{"formula": "Ge31MoAsTe7Se24", "sg": "Cm", "xc": "r2SCAN+rVV10", "average volume per atom [Å3/atom]": 23.9}
{"formula": "BeSiO3", "sg": "R-3c", "xc": "HSE06", "average volume per atom [Å3/atom]": 7.2}
{"formula": "monoclinic celsian BaAl2Si2O8", "xc": "PBEsol", "average volume per atom [Å3/atom]": 14.2, "lab value": "BaAl2Si2O8 (P21/c): volume 14.35 Å³/atom (diffraction)"}
{"formula": "Ag2CdSiS4", "sg": "I-4", "xc": "r2SCAN+rVV10", "average volume per atom [Å3/atom]": 22.0}